DFT results

| crystal | space group | expt. | theory | result |
|---|---|---|---|---|
| Ca2FeO3Br | P4/nmm, No. 129 | - | HSE | calculated minimum direct energy gap 3.91 eV; calculated band-gap energy (incl. SOC) 3.87 eV |
| Ag2InGaS4 (silver indium gallium sulfide) | I-42m, No. 121 | - | HSE | calculated minimum direct energy gap 1.54 eV; crystallographic density D_x 4.73 g/cm3; signed distance to the hull of all other phases (positive above) 19 meV atom⁻¹ |
| CaGe2O5 | Pbam, No. 55 | - | HSE | calculated minimum direct energy gap 4.88 eV |
| wolframite-type scandium tantalate | P2/c, No. 13 | - | HSE | calculated minimum direct energy gap 5.83 eV; calculated band-gap energy (incl. SOC) 5.82 eV |
| BiAsTe3 | R3m, No. 160 | - | HSE06+D3 | calculated minimum direct energy gap 0.51 eV; crystallographic density D_x 7.63 g/cm3; signed distance to the hull of all other phases (positive above) 28 meV atom⁻¹ |
| zinc titanium nitride (ZnTiN2) | P3m1, No. 156 | - | HSE | calculated minimum direct energy gap 2.49 eV |
| β′-arsenic tritelluride | - | As2Te3 (C2/m): band gap 0.43 eV; As2Te3 (monoclinic, C2/m): band gap 1.0 eV (0 K) | HSE | calculated minimum direct energy gap 0.72 eV; calculated band-gap energy (incl. SOC) 0.54 eV |
| AgZn2GaSe4 (silver zinc gallium selenide) | I-42m, No. 121 | - | r²SCANh | calculated minimum direct energy gap 1.88 eV; calculated band-gap energy (incl. SOC) 1.80 eV; crystallographic density D_x 5.47 g/cm3; signed distance to the hull of all other phases (positive above) 9 meV atom⁻¹ |
| lead(II,IV) oxide (Pb3O4) | Pbam, No. 55 | - | HSE | calculated minimum direct energy gap 2.57 eV |
| zinc-blende CdTe | F-43m | band gap 1.45 eV (bulk), band gap 1.5 eV (bulk), density 5.854 g/cm³ (zincblende) | r²SCANh | calculated minimum direct energy gap 1.65 eV; calculated band-gap energy (incl. SOC) 1.37 eV; crystallographic density D_x 5.66 g/cm3; signed distance to the hull of all other phases (positive above) -357 meV atom⁻¹ |
| SrCu2GeS4 | P3221, No. 154 | - | HSE | calculated minimum direct energy gap 2.51 eV |
| Ba2MgTeO6 | Fm-3m | - | HSE | calculated minimum direct energy gap 4.10 eV; crystallographic density D_x 6.48 g/cm3; signed distance to the hull of all other phases (positive above) -63 meV atom⁻¹ |